Computed values

PBEsol gives Cu2In5 [I4/mmm] a density of states within about 0.2 eV of the Fermi level of 0.448 states/eV per atom.

Experiment gives Ni3ZnN (Pm-3m) a = 3.765 Å (298 K, powder X-ray diffraction). PBE predicts that antiperovskite Ni3ZnN has a density of 7.953 g/cm³, a mean distance to the nearest neighbour of 2.038 Å, a lattice constant a of 3.764 Å and a mean distance from the N site to its 6 nearest neighbours of 1.882 Å.

PBEsol predicts that Bi3Se4Br [No. 12] (+1.6% [010] uniaxial strain, lateral dimensions fixed) has a mean distance to the nearest neighbour of 2.813 Å, a shortest distance from Se to its first shell of neighbours of 2.721 Å and a longest distance from Se to its first shell of neighbours of 2.847 Å.

PET-OMAD-S (machine-learned potential) predicts that LaNbO4 [P-4m2] (on the lattice of LuNbO4) has a lowest optical phonon at the zone centre (negative if imaginary) of -76.88 cm⁻¹.